Calculated properties

Hg2Zn5O7 in I-4m2 was studied in HSE12s+SOC, where its cell volume per atom equals 13.1 Å^3/atom.
ScAl3N4 in P-43m was studied in r2SCAN, where its cell volume per atom equals 11.4 Å^3/atom.
Experimentally, EuAuP (P63/mmc) has a volume of 22.17 Å³/atom (diffraction). Within PBEsol, EuAuP in I-4m2 is found to have a cell volume per atom of 21.3 Å^3/atom.
Within PET-OMat-S (machine-learned potential), TaFeGa5 in P4/mmm (-0.75% biaxial strain in the (001) plane) is found to have a cell volume per atom of 15.6 Å^3/atom.
Within PBEsol, TaVCo2 in P21/m (at 4 GPa) is found to have a cell volume per atom of 12.6 Å^3/atom.
Within PBEsol, Cu2SnBi in P-3m1 (P-3m1 order with 50% unlike pairs) is found to have a cell volume per atom of 19.6 Å^3/atom.
Within r2SCAN, Hf2RuPdP2 in Cm is found to have a cell volume per atom of 17.6 Å^3/atom.
Cu2ZnSnSe2Te2 in C2 (+1.5% uniaxial strain along [001]) was studied in PET-MAD-S 1.6 (machine-learned potential), where its cell volume per atom equals 25.9 Å^3/atom.
HfW2VO8 in C222 was studied in r2SCAN (remark: doubtful: a missing or small moment may come from starting with too little spin, or none), where its cell volume per atom equals 11.4 Å^3/atom.
RhSn4 in P3121 (+1% biaxial strain in the (11-20) plane) was studied in HSE06, where its cell volume per atom equals 23.3 Å^3/atom.
Within LDA, K2LiRhF6 in Fm-3m is found to have a cell volume per atom of 12.1 Å^3/atom.
Within PBEsol, Ga7P5As2 in I-4m2 is found to have a cell volume per atom of 20.8 Å^3/atom.
Sn2Ta2SSe7 in P3m1 (-1.6% biaxial strain in the (0001) plane) was studied in r2SCAN+D3(BJ), where its cell volume per atom equals 23.3 Å^3/atom.
Ba2GeTe3 in P-3m1 was studied in PET-OMat-S (machine-learned potential), where its cell volume per atom equals 38.5 Å^3/atom.
Within r2SCAN, HfZr2NbSe8 in I4/mmm is found to have a cell volume per atom of 23.0 Å^3/atom.
Within EAM (force field), Ti3MoAl2 in Cmmm is found to have a cell volume per atom of 17.5 Å^3/atom.
In the lab, CdGeO3 (C2/c) at ambient pressure shows a volume of 13.41 Å³/atom (diffraction). CdGeO3 in R-3c (at 5 GPa) was studied in LDA, where its cell volume per atom equals 10.0 Å^3/atom.
Ba2IrO4 in I4/mmm was studied in r2SCAN+D3(BJ), where its cell volume per atom equals 15.2 Å^3/atom.
Within r2SCAN, LaGe3 in P63/mmc is found to have a cell volume per atom of 22.0 Å^3/atom.
Mn2Mo2Cr3Ru in Pmmm (at 6 GPa) was studied in MACE-MPA-0 (machine-learned potential), where its cell volume per atom equals 13.1 Å^3/atom.
Within r2SCAN, Sr3AsClBr2 in P4/mmm (+1% biaxial strain in the (001) plane) is found to have a cell volume per atom of 34.7 Å^3/atom.
Within PET-OMAD-S (machine-learned potential), Ag9Al5Si in R3 is found to have a cell volume per atom of 17.5 Å^3/atom.
When TiAl2 (Cmmm) at ambient pressure is measured, the volume is 16.09 Å³/atom (diffraction). TiAl2 in Cmmm (at 6 GPa) was studied in r2SCAN, where its cell volume per atom equals 15.0 Å^3/atom.
C4H8N2O2Se in P-1 (at 3 GPa) was studied in HSE06+D3, where its cell volume per atom equals 8.5 Å^3/atom.
Within r2SCAN+D3(BJ), ScICl in P1 (+0.75% biaxial strain in the (001) plane) is found to have a cell volume per atom of 29.6 Å^3/atom.
TaNbInC in P-3m1 was studied in MACE-MPA-0 (machine-learned potential), where its cell volume per atom equals 16.1 Å^3/atom.
Hf3ZrO8 in Cm was studied in SevenNet-0+D3(BJ) (machine-learned potential), where its cell volume per atom equals 10.0 Å^3/atom.
Within SCAN, AgCuF3 in Pm-3m is found to have a cell volume per atom of 12.1 Å^3/atom.
Within HSE06, CsRbPdSe2 in Imm2 is found to have a cell volume per atom of 31.4 Å^3/atom.
Experimentally, unstrained Al2O3 (C2/m) has a volume of 9.37 Å³/atom (diffraction). θ-Al2O3 in C2/m (+2.4% uniaxial strain along [100]) was studied in rigid-ion Morse (force field), where its cell volume per atom equals 9.0 Å^3/atom.
Within r2SCAN, CuV2O6 in P-1 (-0.8% biaxial strain in the (001) plane) is found to have a cell volume per atom of 12.0 Å^3/atom.
Within r2SCAN, Na2Ni3O4 in Immm is found to have a cell volume per atom of 10.2 Å^3/atom.